Simulation summary

At the r2SCAN meta-GGA level, Ag3VO4 [I-42m] shows a density of 5.99 g/cm^3 and a signed distance to the hull of all other phases (positive above) of 38 meV atom⁻¹. At the HSE06 hybrid DFT level, Cu2SiO3 [Cmc21] shows a ΔE_f of -1.59 eV per atom. According to strained cells' stresses (r2SCAN), NaPb4LaSe6 [I4_1/amd] (temperature: 600, bands: hse06, carriers: holes, doping: 19) has a longitudinal modulus M passed to AMSET of 78 GPa. At the AMSET without the carriers' screening of phonons (r2SCAN's bands fitted to HSE06's, with spin-orbit coupling) level, Mg3BN3 [P4/mmm] shows an AMSET-calculated electron mobility μ_e at 900 K of 14 cm² V⁻¹ s⁻¹, a maximum n-type power factor at 900 K (AMSET) of 2.5 μW/(cm K²), an n-type Seebeck coefficient S (10¹⁹ cm⁻³, 900 K, AMSET) of -285 uV/K, a zT_max (n-type, 900 K, assumed κ_lat) of 0.19, an electron mobility μ_e at 900 K along the second-highest-mobility axis (AMSET) of 17 cm² V⁻¹ s⁻¹ and a Fröhlich scattering rate for electrons in the pristine material at 900 K of 327.4 per ps. At the r2SCAN+U level, SrTa2V2O11 [Cc] shows a shear modulus of 42 GPa and a Young's modulus of 103 GPa. At the r2SCAN meta-GGA level, the (111) face of Be3CrN4 [P-43m] (different cut, spin-unpolarized) (remark: may be polar) shows a surface energy σ of 2.65 J/m^2. According to r2SCAN meta-GGA, Sc3TiB8 [P6/mmm] has a V/N of 9.6 Å3/atom. At the phonons alone in r2SCAN, at 300 K level, Rb5O [P4/mbm] (spin-orbit: if heavy) (remark: relaxed again to a volume 9% larger than its try's) shows a resistivity due to phonon scattering at 300 K, calculated with the r2SCAN functional and any correction for spin-orbit interaction of 12.92 μΩ cm and an electron MFP at 300 K (r²SCAN, incl. SOC correction if any) of 32.9 nm. At the r2SCAN meta-GGA level, HfOS [P213] shows a compression modulus of 151 GPa. At the r2SCAN meta-GGA level, MgTi4O3 [R-3m] shows a total magnetic moment per atom of 0.00 μB per atom. At the r2SCAN meta-GGA level, Sc7O6N [R-3] shows a density of 4.55 g/cm^3, a signed distance to the hull of all other phases (positive above) of 55 meV atom⁻¹ and a density of states at the Fermi level of 0.35 per eV per atom. At the r2SCAN+rVV10 level, LuGeSe3 [P-31m] shows a shear modulus of 18 GPa and a Young's modulus of 45 GPa. According to r2SCANh, BiTiTaO6 [Pna2_1] has a low-frequency dielectric constant of 102.1. At the r2SCAN meta-GGA level, Ti3MoC4 [Pm-3m] shows a ΔE_f of -0.76 eV per atom. At the r2SCAN meta-GGA level, ErHgTl [P6_3mc] shows a bulk resistivity at room temperature of 43.1 μΩ cm. At the Boltzmann equation in r2SCAN level, CeTh7O16 [Fm-3m] (temperature: 300) shows a direction-averaged lattice contribution to the thermal conductivity at 300 K from Boltzmann transport theory at the r2SCAN level of 10.40 W/(m·K), a r2SCAN phonon thermal conductivity κ_ph in the direction of poorest heat conduction at 300 K of 10.4 W/(m·K), a ratio of largest to smallest principal lattice thermal conductivity at 300 K from the phonon Boltzmann equation at the r²SCAN level of 1.00 and a mean phonon Γ/ω at 300 K (r2SCAN BTE) of 2.01 %. According to r2SCAN meta-GGA, DyCuIn [P-62m] has a shear modulus of 48 GPa and a Young's modulus of 121 GPa. According to r2SCAN meta-GGA, ZrNbCN [P4/nmm] has a ΔE_f of -1.28 eV per atom. At the HSE06 hybrid DFT level, SrMnTh2N5 [I4/mcm] shows a theoretical minimum direct energy gap of 0.29 eV. According to r2SCAN+rVV10, Mg3VS4 [P6_3/mmc] has a density of 3.06 g/cm^3, a signed distance to the hull of all other phases (positive above) of 43 meV atom⁻¹ and a cohesive energy (E_coh) of 4.40 eV per atom. At the vdW-DF3-opt2 level, TiH2 [R-3m] shows a signed distance to the hull of all other phases (positive above) of -62 meV atom⁻¹ and a density of states at the Fermi level of 0.49 per eV per atom. At the r2SCAN+rVV10 level, Ba6HfTe4S6 [P-3] shows a shear modulus of 16 GPa and a Young's modulus of 41 GPa. According to r2SCAN meta-GGA, alpha-Ga2O3 has a compression modulus of 235 GPa. Experiment gives it a bulk modulus of 220 GPa (powder, synchrotron X-ray diffraction in a diamond-anvil cell). According to r2SCAN meta-GGA, LiPrTe [I4/mmm] has a r2SCAN product λ⟨ω²⟩ of EPC constant and mean square phonon frequency of 87 meV² and a r2SCAN logarithmically averaged phonon energy ħω_log of 13.8 meV.